Ti3IrPd2Ge2Si (space group Amm2)
functional: SevenNet-l3i5 (machine-learned potential)
volume: 15.5 Å^3/atom

Sc2In2P3F3 (space group C2), uniaxially strained by +1.5% along [010]
functional: r2SCAN
volume: 20.4 Å^3/atom

Cs5AuO2S (space group P4/mmm)
functional: HSE06
volume: 37.1 Å^3/atom

Nb3VAs4Te4 (space group C2), external pressure of 8 GPa
functional: r2SCAN
volume: 19.6 Å^3/atom

CaLaAuCd (space group F-43m)
functional: PBEsol
volume: 25.9 Å^3/atom

tin rhodium fluoride SnRhF6 (space group R-3)
functional: r2SCAN
volume: 14.3 Å^3/atom

MgHg2SeTe2 (space group Immm)
functional: r2SCAN
volume: 26.5 Å^3/atom

SrPbF6 (space group R-3)
functional: PBEsol
volume: 13.5 Å^3/atom
expt.: SrPbF6 (P42/mmc): volume 15.20 Å³/atom (diffraction)

Ga3AlPAs3 (space group Pmm2)
functional: r2SCAN
volume: 22.2 Å^3/atom

tantalum phosphide (TaP) (space group I41md), uniaxially strained by +0.8% along [110]
functional: PET-OMAD-S (machine-learned potential)
volume: 15.5 Å^3/atom

WCl6 (space group R-3), at 3 GPa
functional: vdW-DF-C09
volume: 21.1 Å^3/atom
expt.: WCl6 (R-3) at ambient pressure: volume 25.50 Å³/atom (diffraction)

Ti5Ge3Se (space group P63/mcm)
functional: N12
volume: 15.3 Å^3/atom